Simulation summary

compound, symmetry, case, theory, remark, calculated band-gap energy [eV], measured
trigonal CaLa2Te3, P-3m1, "(10-10) facet, 3.9 Å thick", HSE06, -, 0.0, -
trigonal NaTl2CrCl6, P-3m1, "(11-20) facet, 10.3 Å thick", HISS, -, 4.5, -
tetragonal LaGa6, P4/nbm, "(101) facet, 9.4 Å thick", HSE06, -, 0.0, -
tetragonal CeIrGe3, I4mm, "(100) facet, 4.4 Å thick", r2SCAN, -, 0.0, "bulk CeIrGe3 (BaNiSn3 type, I4mm): band gap 0 eV (a metal, no gap)"
orthorhombic CrWB8, Pmmm, -, r2SCAN, -, 0.0, -
hexagonal Ca5Pb3, P63/mcm, "(10-11) facet, 13.0 Å thick", vdW-DF3-opt2, -, 0.0, -
L21 MnRh2Al, -, "(110) facet, 6.3 Å thick", HISS, -, 0.0, -
tetragonal Ag5Al2, I4/mmm, "(110) facet, 6.5 Å thick", r2SCAN, -, 0.0, -
trigonal Hf3S2SeTe3, P31m, "2D form, 1-layer-thick film", rVV10, -, 0.0, -
orthorhombic CuAsSe, Pnma, "(100) facet, 5.8 Å thick", HSE06, doubtful, 0.3, -
tetragonal Pb4CdS5, I4, "(110) facet, 6.5 Å thick", HSE06, -, 2.5, -
rhombohedral LiInSe2, R-3m, "(10-10) facet, 7.9 Å thick", HSE06, -, 0.0, bulk LiInSe2 (Pna21): band gap 2.86 eV
tetragonal LaVNiP2, I-4m2, "(100) facet, 3.8 Å thick", r2SCAN, -, 0.3, -
orthorhombic PtPd2Cu, Cmcm, -, vdW-DF2, -, 0.0, -
Mo2S3Te, Pmc21, "sheet, 2 layers", HSE06, -, 0.8, -
trigonal PtSeS, P3m1, -, r2SCAN+D3(BJ), -, 0.2, -
hexagonal Y3NiZn2Al3, P-62m, "(10-10) facet, 18.0 Å thick", HISS, -, 0.0, -
orthorhombic Hf2SSe3, Pmn21, "2D form, 1-layer-thick film", optB88-vdW, -, 0.7, "bulk Hf2SSe3 (alloy, P-3m1): band gap 1.35 eV (300 K, optical absorption edge)"
tetragonal MgNbPt2, P4/mmm, "(110) facet, 4.0 Å thick", PBEsol, -, 0.0, -
trigonal RbCdInI6, P312, -, DD-RSH-CAM, -, 3.6, -
ilmenite NiTiO3, R-3, "(11-20) facet, 7.5 Å thick", LDA+U, not the ground state, 2.1, -
monoclinic Pt8PdCu2, C2/m, "(001) facet, 11.8 Å thick", vdW-DF-cx, -, 0.0, -
tetragonal YGeS, P4/nmm, "(100) facet, 11.2 Å thick", HISS+SOC, -, 0.0, -
trigonal PtAg2, P-3m1, -, HISS, -, 0.0, -
tetragonal PtPb2, I4/mcm, "(100) facet, 13.9 Å thick", HSE06, -, 0.0, -
chalcopyrite CdSiP2, -, -, evGW@r2SCAN, -, 2.0, band gap 2.2 eV
hexagonal Ba3MnN3, P63/m, "(0001) facet, 10.9 Å thick", r2SCAN, -, 0.0, -
orthorhombic Ti2AlO5, Cmcm, "(001) facet, 9.7 Å thick", optPBE-vdW, -, 0.0, -
body-centered cubic Ta, -, "(001) facet, 8.2 Å thick", HSEsol, -, 0.0, "bulk Ta (Im-3m): band gap 0 eV (a metal, no gap)"
beta-MoNi4, -, "(101) facet, 11.9 Å thick", r2SCAN+SOC, -, 0.0, "bulk MoNi4 (I4/m): band gap 0 eV (metallic, no gap)"
tetragonal Pt2AuGa2, P4/mbm, "(100) facet, 3.7 Å thick", HSE06, -, 0.0, -
orthorhombic TaMoS4, Pmma, "2D form, 1-layer-thick film", HISS+SOC, -, 0.0, -